Simulation summary

## Ge2SiN4 in R3m, No. 160, Ga atom occupying a Si lattice site (Ga_Si) (6-fold site), 1 in 4
PBEsol results
cell parameter a: 5.751 angstrom
length of lattice vector c: 14.03 angstrom
average bond length at the dopant site (6 nearest neighbors): 2.037 angstrom
relative variation of the volume per atom: 1.986 %

## Ta2O5 in Cmmm
LDA results
cell parameter a: 3.821 angstrom
b-axis length: 12.95 angstrom
length of lattice vector c: 3.848 angstrom
D_calc: 7.706 g cm⁻³
average nearest-neighbor distance: 1.927 angstrom
shortest interatomic distance: 1.895 angstrom
expt.: Ta2O5 (orthorhombic): density = 8.02 g/cm³ (theoretical density)

## cubic perovskite NiKF3 in Pm-3m, No. 221
PBE results
cell parameter a: 4.057 angstrom
expt.: a = 4.013 Å (perovskite, cubic or pseudocubic cell)

## Mn2ZnAl intermetallic in P4/mmm, No. 123
PBEsol results
cell parameter a: 2.701 angstrom
length of lattice vector c: 6.973 angstrom
D_calc: 6.600 g cm⁻³
average nearest-neighbor distance: 2.585 angstrom
shortest interatomic distance: 2.585 angstrom

## Sr, (311) slab, about 8 Å thick
PBEsol results
cell parameter a: 6.614 angstrom
b-axis length: 21.94 angstrom
average nearest-neighbor distance: 3.960 angstrom
thickness d from the bottommost to the topmost atom: 7.075 angstrom

## hafnium zirconium niobium nitride (Hf2ZrNbN4) in Cmmm, No. 65, Cl atom occupying a N lattice site (Cl_N) (next to 4 Hf, 1 Nb and 1 Zr), 1 in 16
PBEsol results
cell parameter a: 6.386 angstrom
b-axis length: 9.059 angstrom
length of lattice vector c: 3.209 angstrom
average bond length at the dopant site (6 nearest neighbors): 2.485 angstrom
relative variation of the volume per atom: 3.021 %

## ScAgKCsCl6 in F-43m, No. 216
r²SCAN results
cell parameter a: 10.39 angstrom

## CdI2-type MgBr2 in P-3m1, No. 164, under -0.5% of biaxial strain in the (0001) plane
PBE+D3(BJ) results
cell parameter a: 3.795 angstrom
length of lattice vector c: 6.287 angstrom
expt.: unstrained MgBr2 (CdI2 type, P-3m1): a = 3.82 Å

## hafnium zirconium niobium telluride (HfZrNbTe6) in Cm, No. 8
PBE+D3(BJ) results
cell parameter a: 19.68 angstrom
b-axis length: 3.779 angstrom
length of lattice vector c: 6.541 angstrom
D_calc: 7.704 g cm⁻³
average nearest-neighbor distance: 2.833 angstrom
conventional unit cell angle β: 90.05 degrees

## ordered GaTe0.5Se0.5, 2D form
PBE results
cell parameter a: 3.987 angstrom
b-axis length: 23.27 angstrom
average nearest-neighbor distance: 2.526 angstrom
thickness d from the bottommost to the topmost atom: 5.326 angstrom
mean bond length at the Se site for 3-fold coordination: 2.526 angstrom

## LaTeF in P4/nmm, No. 129
PBEsol results
cell parameter a: 4.252 angstrom
length of lattice vector c: 7.540 angstrom
D_calc: 6.955 g cm⁻³
average nearest-neighbor distance: 2.809 angstrom
shortest interatomic distance: 2.593 angstrom

## rock-salt ZrN in Fm-3m, No. 225
r²SCAN results
cell parameter a: 4.588 angstrom
D_calc: 7.239 g cm⁻³
average nearest-neighbor distance: 2.294 angstrom
mean bond length at the Zr site for 6-fold coordination: 2.294 angstrom
expt.: a = 4.56 Å (cubic, 298 K), density = 7.35 g/cm³ (theoretical full density)

## Ta3Sn intermetallic in Pm-3n, No. 223
PBE results
cell parameter a: 5.321 angstrom
expt.: a = 5.277 Å (A15)

## Au2In3Sn intermetallic in R-3m, No. 166
PBEsol results
cell parameter a: 4.643 angstrom
length of lattice vector c: 45.58 angstrom
D_calc: 10.03 g cm⁻³
average nearest-neighbor distance: 2.832 angstrom
shortest interatomic distance: 2.823 angstrom

## gold indium tin antimonide (Au2InSnSb2) in R3m, No. 160
PBE results
cell parameter a: 4.909 angstrom
length of lattice vector c: 22.66 angstrom
D_calc: 9.174 g cm⁻³
average nearest-neighbor distance: 2.887 angstrom
shortest interatomic distance: 2.864 angstrom

## Ge7C in P-43m, No. 215, O atom occupying a C lattice site (O_C), 1 in 4
PBE results
cell parameter a: 5.517 angstrom
average bond length at the dopant site (4 nearest neighbors): 2.341 angstrom
relative variation of the volume per atom: 1.656 %

## ordered MgSn0.5Ge0.5N2 in Pc, No. 7
PBEsol results
cell parameter a: 5.332 angstrom
b-axis length: 6.776 angstrom
length of lattice vector c: 5.691 angstrom
D_calc: 4.780 g cm⁻³
average nearest-neighbor distance: 1.967 angstrom
conventional unit cell angle β: 90.02 degrees

## niobium molybdenum sulfide (NbMoS4) in Cm, No. 8
PBE+D3(BJ) results
cell parameter a: 11.82 angstrom
b-axis length: 3.231 angstrom
length of lattice vector c: 5.609 angstrom
D_calc: 4.980 g cm⁻³
average nearest-neighbor distance: 2.416 angstrom
conventional unit cell angle β: 99.22 degrees

## Co3Al4 intermetallic in Cm, No. 8
PBEsol results
cell parameter a: 8.695 angstrom
b-axis length: 2.700 angstrom
length of lattice vector c: 7.562 angstrom
D_calc: 5.328 g cm⁻³
average nearest-neighbor distance: 2.382 angstrom
conventional unit cell angle β: 91.51 degrees

## CoPd intermetallic in P-6m2, No. 187
PBEsol results
cell parameter a: 2.653 angstrom
length of lattice vector c: 4.186 angstrom
D_calc: 10.76 g cm⁻³
average nearest-neighbor distance: 2.594 angstrom
shortest interatomic distance: 2.594 angstrom

## C40 CrSi2 in P6222
r²SCAN results
cell parameter a: 4.366 angstrom
length of lattice vector c: 6.316 angstrom
D_calc: 5.167 g cm⁻³
average nearest-neighbor distance: 2.453 angstrom
shortest interatomic distance: 2.452 angstrom
expt.: a = 4.431, c = 6.364 Å (single crystal, XRD), density = 4.988 g/cm³ (C40, X-ray)

## Ga4TeSe3 in P3m1
PBE+D3(BJ) results
cell parameter a: 3.853 angstrom
length of lattice vector c: 16.20 angstrom

## HfTiSi4 in F222
PBEsol results
cell parameter a: 4.888 angstrom
b-axis length: 8.360 angstrom
length of lattice vector c: 8.710 angstrom

## L12 Ni3Pt in Pm-3m
PBE results
cell parameter a: 3.655 angstrom
expt.: a = 3.67 Å (cP4)

## Li2TaNbO6 in R3, W substituting for Nb, 1 in 4
PBEsol results
cell parameter a: 5.144 angstrom
length of lattice vector c: 13.76 angstrom
average bond length at the dopant site (6 nearest neighbors): 1.944 angstrom
relative variation of the volume per atom: -0.048 %

## InBNAs in P3m1, No. 156
PBEsol results
cell parameter a: 3.434 angstrom
length of lattice vector c: 5.794 angstrom

## GaGe8Si3 in P1, No. 1, far pair
PBE results
cell parameter a: 8.062 angstrom
b-axis length: 8.020 angstrom
length of lattice vector c: 10.68 angstrom
minimum Ga–Ga separation: 4.684 angstrom

## wurtzite CdTe in P63mc, No. 186
PBEsol results
cell parameter a: 4.569 angstrom
length of lattice vector c: 7.494 angstrom
D_calc: 5.884 g cm⁻³
average nearest-neighbor distance: 2.801 angstrom
shortest interatomic distance: 2.801 angstrom
expt.: a = 4.57, c = 7.47 Å, density = 5.9 g/cm³ (wurtzite, 300 K)

## LiCdSn intermetallic in P63/mmc, No. 194, Zn atom occupying a Sn lattice site (Zn_Sn), 25% Zn
PBEsol results
cell parameter a: 4.718 angstrom
average bond length at the dopant site (3 nearest neighbors): 2.724 angstrom
relative variation of the volume per atom: -3.850 %

## iron selenide (FeSe), 2D form
PBEsol results
remark: doubtful
cell parameter a: 3.618 angstrom
thickness d from the bottommost to the topmost atom: 2.766 angstrom

## brunogeierite (GeFe2O4), Cu atom occupying a Ge lattice site (Cu_Ge), 1 in 4
PBE results
cell parameter a: 8.473 angstrom
average bond length at the dopant site (4 nearest neighbors): 1.995 angstrom
relative variation of the volume per atom: 0.697 %

## Hf2CO in R-3m, No. 166
r²SCAN results
cell parameter a: 3.245 angstrom
length of lattice vector c: 16.06 angstrom